{"formula": "AlAsGaN(11-20) surface", "sg": "P3m1", "case": "thickness t = 3.6 Å", "xc": "PBE+D3(BJ)", "ionisation energy [eV]": 5.46}
{"formula": "potassium hexafluoroplatinate(IV)", "sg": "P-3m1", "case": "(10-10) slab, thickness t = 15.3 Å", "xc": "PBE", "ionisation energy [eV]": 5.82}
{"formula": "ordered Sn0.5Ge0.5Se0.5Te0.5", "sg": "Pm", "case": "two-dimensional crystal, 1 ML", "xc": "rev-vdW-DF2", "remark": "doubtful", "ionisation energy [eV]": 4.02}
{"formula": "Cd2S2SeZn(010) surface", "sg": "Imm2", "case": "thickness t = 6.1 Å", "xc": "PBEsol", "ionisation energy [eV]": 5.51}
{"formula": "chalcopyrite zinc germanium phosphide(110) surface", "sg": "I-42d", "case": "thickness t = 5.8 Å", "xc": "PBEsol", "ionisation energy [eV]": 5.40}
{"formula": "tetragonal bismuth oxychloride", "sg": "P4/nmm", "case": "two-dimensional crystal, 1 ML", "xc": "HSE06@PBE", "ionisation energy [eV]": 8.17}
{"formula": "2H-WSSe", "sg": "P63mc", "case": "sheet, 1 layer", "xc": "LDA", "remark": "doubtful", "ionisation energy [eV]": 6.05}
{"formula": "magnesium metagermanate ilmenite(10-11) surface", "case": "thickness t = 8.2 Å", "xc": "r²SCAN", "ionisation energy [eV]": 6.16}
{"formula": "indium nitride(11-20) surface", "case": "thickness t = 3.6 Å", "xc": "PBE", "ionisation energy [eV]": 5.45}
{"formula": "orthorhombic indium monosulfide(001) surface", "case": "thickness t = 3.9 Å", "xc": "r2SCAN+D4", "ionisation energy [eV]": 5.74}
{"formula": "Br2Cs2I4Sn(110) surface", "sg": "Imm2", "case": "thickness t = 6.6 Å", "xc": "PBEsol", "ionisation energy [eV]": 5.72}
{"formula": "Ga3Se2Te", "case": "two-dimensional crystal", "xc": "PBEsol", "ionisation energy [eV]": 5.62}
{"formula": "WSeTe", "sg": "P-3m1", "case": "sheet, 2 layers", "xc": "rev-vdW-DF2", "ionisation energy [eV]": 5.43}
{"formula": "ordered Hf0.5Zr0.5SnS4", "sg": "Pm", "case": "two-dimensional crystal, 2 layers thick", "xc": "MS2", "ionisation energy [eV]": 6.92}
{"formula": "magnesium oxide", "case": "(001)-cut slab, film thickness ~8 Å", "xc": "PBE", "ionisation energy [eV]": 5.22}
{"formula": "GaIn2P3(010) surface", "sg": "Imm2", "case": "thickness t = 6.1 Å", "xc": "r²SCAN", "ionisation energy [eV]": 5.23}
{"formula": "ordered Ga0.5Al0.5P(11-20) surface", "sg": "R3m", "case": "thickness t = 3.9 Å", "xc": "PBEsol", "ionisation energy [eV]": 5.81}
{"formula": "CdHgZnTe3", "sg": "P3m1", "case": "(11-20) surface, 4.5 Å film", "xc": "PBEsol", "ionisation energy [eV]": 5.25}
{"formula": "wurtzite CdS", "sg": "P63mc", "case": "(10-10) surface, 3.6 Å film", "xc": "PBEsol", "ionisation energy [eV]": 5.75, "measured": "CdS (P63mc): ionisation energy = 7.26 eV (photoemission)"}
{"formula": "ordered In0.25Al0.75N(11-20) surface", "sg": "P3m1", "case": "thickness t = 6.4 Å", "xc": "LDA", "ionisation energy [eV]": 5.76}
{"formula": "AlInSe3(11-20) surface", "sg": "R3c", "case": "thickness t = 10.0 Å", "xc": "PW91", "ionisation energy [eV]": 5.73}
{"formula": "1T-HfSe2", "sg": "P-3m1", "case": "sheet, 4 layers", "xc": "LDA", "ionisation energy [eV]": 5.67}
{"formula": "BiSbTe3", "case": "neutral Te vacancy (next to 1 Bi and 2 Sb) in a sheet, 20-atom cell", "xc": "PBEsol", "remark": "doubtful", "ionisation energy [eV]": 4.67}
{"formula": "AsIn3N2(100) surface", "sg": "Imm2", "case": "thickness t = 3.7 Å", "xc": "PBEsol", "ionisation energy [eV]": 5.26}